orthorhombic Nb2SeS (space group No. 25), ordered, space group Pmm2, 25% unlike pairs; r²SCAN; a-axis lattice constant 3.367 Å; unit-cell edge length b 3.390 Å; c lattice constant 11.72 Å; mass density 7.371 g/cm^3; mean NN distance 2.564 Å
triclinic K2Sn4SeS7 (space group No. 1), (010) biaxial strain, ε = +3%; HSE06; a-axis lattice constant 6.523 Å; unit-cell edge length b 7.258 Å; c lattice constant 10.12 Å; mass density 3.130 g/cm^3; mean NN distance 2.526 Å; min. K–1NN distance 3.242 Å
monoclinic BaSb3 (space group No. 14), (001) biaxial strain, ε = -3.6%; HSE06; a-axis lattice constant 6.863 Å; unit-cell edge length b 7.948 Å; c lattice constant 10.72 Å; mass density 5.909 g/cm^3; mean NN distance 2.985 Å; min. Ba–1NN distance 3.479 Å
hexagonal Mo3InO9 (space group No. 183); r²SCAN; a-axis lattice constant 7.281 Å; c lattice constant 4.051 Å; mass density 4.881 g/cm^3; mean NN distance 1.886 Å; min. Mo–1NN distance 1.711 Å; first-shell Mo bond distance (max.) 1.925 Å
tetragonal Ge2SiN4 (space group No. 122), +1% strain applied along the [001] axis; HSE06; a-axis lattice constant 6.684 Å; c lattice constant 6.657 Å; mass density 5.123 g/cm^3; mean NN distance 1.769 Å; min. Ge–1NN distance 1.842 Å; first-shell Ge bond distance (max.) 1.844 Å
trigonal Ti2SnPtS8 (space group No. 156); r2SCAN+rVV10; a-axis lattice constant 3.516 Å; c lattice constant 22.73 Å; mass density 4.544 g/cm^3; mean NN distance 2.452 Å; min. Pt–1NN distance 2.382 Å; first-shell Pt bond distance (max.) 2.384 Å
C10H8N3O6V (space group C2); r2SCAN+D3(BJ); a-axis lattice constant 9.269 Å; unit-cell edge length b 12.27 Å; c lattice constant 6.354 Å; mass density 1.923 g/cm^3; mean NN distance 1.192 Å; lattice parameter β (conventional cell) 130.7 ° [experiment: a = 9.349, b = 12.426, c = 6.436 Å (single crystal, 293 K, single-crystal X-ray diffraction, on the paper's own axes)]
monoclinic La6GeTe3S2 (space group No. 12), +2.4% strain applied along the [010] axis; r²SCAN; a-axis lattice constant 7.529 Å; unit-cell edge length b 13.42 Å; c lattice constant 7.814 Å; mass density 6.032 g/cm^3; mean NN distance 3.064 Å; min. La–1NN distance 2.989 Å
orthorhombic WMoRuCu (space group No. 25), at a pressure of 10 GPa; r²SCAN; a-axis lattice constant 2.727 Å; unit-cell edge length b 4.307 Å; c lattice constant 4.683 Å; mass density 13.42 g/cm^3; mean NN distance 2.644 Å; min. W–1NN distance 2.676 Å
rhombohedral Y2ScNi9 (space group No. 166); PBEsol; a-axis lattice constant 4.827 Å; c lattice constant 24.03 Å; mass density 7.713 g/cm^3; mean NN distance 2.494 Å; min. Ni–1NN distance 2.389 Å; first-shell Ni bond distance (max.) 3.101 Å
orthorhombic CCl2F2 (space group No. 43), at a pressure of 1 GPa; HSE06+D3; a-axis lattice constant 10.12 Å; unit-cell edge length b 14.76 Å; c lattice constant 4.951 Å; mass density 2.171 g/cm^3; mean NN distance 1.500 Å; min. Cl–1NN distance 1.736 Å [experiment: CCl2F2 (Fdd2): a = 10.168, b = 14.964, c = 5.1 Å (1.5 K, powder neutron diffraction, on the paper's own axes)]
triclinic C6H8N3O5Re (space group No. 2), at a pressure of 2 GPa; r2SCAN+D3(BJ); a-axis lattice constant 4.837 Å; unit-cell edge length b 8.915 Å; c lattice constant 10.06 Å; mass density 3.091 g/cm^3; mean NN distance 1.227 Å; min. Re–1NN distance 1.717 Å
tetragonal IrAl8 (space group No. 139), (110) biaxial strain, ε = -0.75%; r²SCAN; a-axis lattice constant 8.353 Å; c lattice constant 3.890 Å; mass density 4.994 g/cm^3; mean NN distance 2.705 Å; min. Al–1NN distance 2.685 Å; first-shell Al bond distance (max.) 2.902 Å
tetragonal CaCoRuGe2 (space group No. 119), +2.4% strain applied along the [001] axis; r²SCAN; a-axis lattice constant 4.068 Å; c lattice constant 10.45 Å; mass density 6.630 g/cm^3; mean NN distance 2.541 Å; min. Ca–1NN distance 3.191 Å; first-shell Ca bond distance (max.) 3.312 Å
Zn2In2GaGe (space group P1); r²SCAN; a-axis lattice constant 4.053 Å; unit-cell edge length b 5.222 Å; c lattice constant 6.310 Å; mass density 6.986 g/cm^3; mean NN distance 2.681 Å
Hf3GaC2 (space group P63/mmc); r²SCAN; a-axis lattice constant 3.287 Å; c lattice constant 19.16 Å; mass density 11.66 g/cm^3; mean NN distance 2.367 Å
orthorhombic Cd4SeTeS2 (space group No. 38), (100) biaxial strain, ε = +1.6%; r²SCAN; a-axis lattice constant 4.267 Å; unit-cell edge length b 8.800 Å; c lattice constant 12.39 Å; mass density 5.143 g/cm^3; mean NN distance 2.624 Å; min. Se–1NN distance 2.682 Å
monoclinic HfNb2TiO8 (space group No. 10); r²SCAN; a-axis lattice constant 4.770 Å; unit-cell edge length b 3.091 Å; c lattice constant 9.533 Å; mass density 6.383 g/cm^3; mean NN distance 2.019 Å; lattice parameter β (conventional cell) 90.88 °
rhombohedral MgTi3Fe4 (space group No. 166); r²SCAN (remark: doubtful); a-axis lattice constant 4.306 Å; c lattice constant 21.24 Å; mass density 5.717 g/cm^3; mean NN distance 2.601 Å
monoclinic Sr3Ca3HfO8 (space group No. 12), +2% strain applied along the [001] axis; HSE06; a-axis lattice constant 9.927 Å; unit-cell edge length b 9.807 Å; c lattice constant 7.042 Å; mass density 4.728 g/cm^3; mean NN distance 2.289 Å; min. Hf–1NN distance 2.091 Å
InGa2Al3P6 (space group P3m1); r²SCAN; a-axis lattice constant 3.902 Å; c lattice constant 19.32 Å; mass density 3.396 g/cm^3; mean NN distance 2.381 Å
hexagonal Li2Ba2SbBi (space group No. 187); HSE06; a-axis lattice constant 4.949 Å; c lattice constant 9.195 Å; mass density 5.272 g/cm^3; mean NN distance 3.122 Å
orthorhombic BaAg2SiO3Se (space group No. 35); HSE06; a-axis lattice constant 7.951 Å; unit-cell edge length b 9.367 Å; c lattice constant 7.856 Å; mass density 5.768 g/cm^3; mean NN distance 2.038 Å; min. Ba–1NN distance 2.676 Å
orthorhombic Mn3B4 (space group No. 71); r²SCAN; a-axis lattice constant 2.944 Å; unit-cell edge length b 3.008 Å; c lattice constant 12.88 Å; mass density 6.057 g/cm^3; mean NN distance 1.936 Å; min. Mn–1NN distance 2.164 Å [experiment: a = 2.96, b = 3.032, c = 12.86 Å (diffraction, on the paper's own axes), density = 5.98 g/cm³ (orthorhombic, theoretical density from lattice)]